{"compound": "AlSrSiH", "space_group": "P3m1", "system": "-1.5% (0001) biaxial strain", "method": "PBEsol+D3(BJ)", "V/N [A^3/atom]": 17.3}
{"compound": "rocksalt zirconium(IV) carbide", "space_group": "Fm-3m", "method": "PBE", "V/N [A^3/atom]": 13.0, "measured": "volume = 12.98 Å³/atom (298 K, diffraction)"}
{"compound": "potassium silver phosphide (K2AgP)", "space_group": "Cmcm", "method": "WC", "V/N [A^3/atom]": 27.6, "measured": "volume = 28.14 Å³/atom (diffraction)"}
{"compound": "NbMo", "space_group": "P4/nmm", "system": "2 + 2 superlattice", "method": "PBEsol", "V/N [A^3/atom]": 16.3}
{"compound": "hafnium niobium carbide (HfNbC2)", "space_group": "P4/mmm", "system": "superlattice with 1/1 periodicity", "method": "PBEsol", "V/N [A^3/atom]": 11.6}
{"compound": "zinc-blende CdTe", "space_group": "F-43m", "system": "-1% uniaxial strain along [111]", "method": "Stillinger-Weber (force field)", "V/N [A^3/atom]": 34.3, "measured": "unstrained CdTe (F-43m): volume = 34.01 Å³/atom (diffraction)"}
{"compound": "Ti-Li compound Ti2Li", "space_group": "I4/mmm", "method": "PET-OMat-S (machine-learned potential)", "V/N [A^3/atom]": 18.1}
{"compound": "Ru-Ta-Al compound RuTaAl2", "space_group": "I4/mmm", "method": "PET-OMAD-S (machine-learned potential)", "V/N [A^3/atom]": 15.1}
{"compound": "geikielite (MgTiO3)", "space_group": "R-3", "method": "PBE", "V/N [A^3/atom]": 10.5, "measured": "volume = 10.26 Å³/atom (diffraction)"}
{"compound": "beta-carborundum", "method": "r2SCAN", "V/N [A^3/atom]": 10.3, "measured": "volume = 10.35 Å³/atom (diffraction)"}
{"compound": "MgPbSeTe", "space_group": "R3m", "method": "LDA", "V/N [A^3/atom]": 26.1}
{"compound": "α-quartz silicon(IV) oxide", "space_group": "P3_121", "method": "PBE", "V/N [A^3/atom]": 13.0, "measured": "volume = 12.55 Å³/atom (diffraction)"}
{"compound": "AlB2-type yttrium diboride", "system": "-1.2% (0001) biaxial strain", "method": "WC", "V/N [A^3/atom]": 11.7, "measured": "unstrained YB2 (P6/mmm): volume = 12.12 Å³/atom (diffraction)"}
{"compound": "Al2InP2As", "space_group": "P3m1", "method": "LDA", "V/N [A^3/atom]": 22.3}
{"compound": "OsO2", "space_group": "P42/mnm", "system": "+1% biaxial strain in the (001) plane", "method": "PET-OMAD-S (machine-learned potential)", "V/N [A^3/atom]": 10.6, "measured": "unstrained OsO2 (P42/mnm): volume = 10.75 Å³/atom (diffraction)"}
{"compound": "galena (lead sulphide)", "space_group": "Fm-3m", "system": "+1% (001) biaxial strain", "method": "PBEsol", "V/N [A^3/atom]": 26.2, "measured": "unstrained PbS (Fm-3m): volume = 25.98 Å³/atom (200 K, diffraction)"}
{"compound": "digold sulfide (Au2S)", "space_group": "Pn-3m", "system": "at 2 gigapascals", "method": "PBEsol", "V/N [A^3/atom]": 23.4, "measured": "Au2S (Pn-3m) at ambient pressure: volume = 21.09 Å³/atom (diffraction)"}
{"compound": "ordered Cd0.5Zn0.5Se", "space_group": "P-4m2", "system": "ε_[001] = -1%, uniaxial", "method": "PET-OMAD-S (machine-learned potential)", "V/N [A^3/atom]": 25.1}
{"compound": "B2 rhodium aluminide", "system": "at 6 gigapascals", "method": "LDA", "V/N [A^3/atom]": 12.5}
{"compound": "TiMoN2", "space_group": "P-6m2", "method": "SevenNet-l3i5 (machine-learned potential)", "V/N [A^3/atom]": 10.1}
{"compound": "boron subarsenide (B6As)", "method": "WC", "V/N [A^3/atom]": 9.2}
{"compound": "tantalum antimonide (Ta3Sb)", "space_group": "Pm-3n", "method": "PBEsol", "V/N [A^3/atom]": 18.0, "measured": "volume = 18.24 Å³/atom (diffraction)"}
{"compound": "CsCl-type RuZr", "method": "PBEsol", "V/N [A^3/atom]": 16.9, "measured": "volume = 17.21 Å³/atom (diffraction)"}
{"compound": "zinc-blende GaP", "space_group": "F-43m", "system": "at 0.5 GPa", "method": "PBEsol", "V/N [A^3/atom]": 20.0, "measured": "GaP (F-43m) at ambient pressure: volume = 20.24 Å³/atom (diffraction)"}